* NiAs-type MgTe (space group P63/mmc), -2% biaxial strain in the (10-10) plane: DFT (PBEsol) electron effective mass m* 0.28 m_0
* Ca$_3$LuNiO$_6$ (space group R$\bar{3}$c): DFT (r2SCAN) net magnetic moment μ 0.09 μB per atom
* W$_4$TiCN$_4$ (space group P3m1): WC density of states within about 0.2 eV of the Fermi energy 0.508 states/eV per atom
* KHgI$_3$ (space group Pm$\bar{3}$m): DFT (r2SCAN) density ρ 4.813 g/cm3, mean nearest-neighbour (NN) spacing 3.239 angstrom, length of lattice vector a 5.982 angstrom, ⟨d$_{NN}$⟩ (Hg site, 6-fold coordination) 2.991 angstrom
* ordered Hf$_{0.5}$Zr$_{0.5}$O$_2$ (space group Pmmn), (001) biaxial strain, ε$_∥$ = +1.5%, ε$_⊥$ = 0: PBE0@PBE calculated minimum vertical band gap 6.865 eV
* InGa$_3$B$_4$O$_{12}$ (space group R32): SCAN calculated minimum vertical band gap 3.100 eV
* SrMgSeTe (space group R3m): PET-OMat-S (machine-learned potential) wavenumber of the lowest-lying optical phonon at the Brillouin zone centre (negative if imaginary) 82.05 cm⁻¹
* beta-HgS: DFT (PBE) volume 27.0 Å³/atom [experiment: volume 25.05 Å³/atom (diffraction)]